First-principles data

At the PBE+U level, a sheet of SnGeCr2Te6 shows a largest local magnetic moment (spin contribution) of 3.424 μB. According to WC, Sb substituting for Se (site 3 of 5) in a sheet of Sn3SSe5 (1 in 15) has a largest local magnetic moment (spin contribution) of 0.131 μB. When CoC2N2S2 (C2/m) is measured, the ordered moment is 3.018 μB (for Co, 1.5 K, powder neutron diffraction). According to r²SCAN+rVV10, CoC<sub>2</sub>N<sub>2</sub>S<sub>2</sub> (C2/m, #12) has a largest local magnetic moment (spin contribution) of 0.906 μB. At the DFT (PBE) level, Al<sub>2</sub>NiO<sub>4</sub> (Fddd, #70) shows a largest local magnetic moment (spin contribution) of 1.596 μB. At the hybrid DFT (HSE06) level, rutile VO<sub>2</sub> (P4<sub>2</sub>/mnm, #136) shows a largest local magnetic moment (spin contribution) of 0.827 μB. At the DFT (PBEsol) level, the (001) facet of hübnerite (MnWO4) (10.0 Å thick film) shows a largest local magnetic moment (spin contribution) of 4.353 μB. At the DFT (PBEsol) level, CuPb<sub>2</sub>TeO<sub>6</sub> (I4/m, #87) shows a largest local magnetic moment (spin contribution) of 0.586 μB. At the DFT (PBE) level, a Ru<sub>Nb</sub> center (site 2 of 2) in Nb<sub>2</sub>LiNaO<sub>6</sub> (R3, #146) (substituted fraction x = 1/8) (remark: doubtful) shows a largest local magnetic moment (spin contribution) of 1.818 μB.